1. cubic MnIrNiIn (F-43m): DFT-PBEsol V/N 14.4 Å³ per atom
2. corundum-type In2O3 (R-3c), +1.5% uniaxial strain along [0001]: DFT-PBEsol a 5.486 Å, c-axis lattice parameter 14.74 Å, density 7.203 g/cc, average nearest-neighbor distance 2.132 Å, shortest bond length from In to its first coordination sphere 2.132 Å, d_max from In to its first coordination shell 2.259 Å; vs measured: unstrained In2O3 (R-3c): a = 5.487, c = 14.51 Å (diffraction); unstrained In2O3 (hexagonal, R-3c): density = 7.311 g/cm³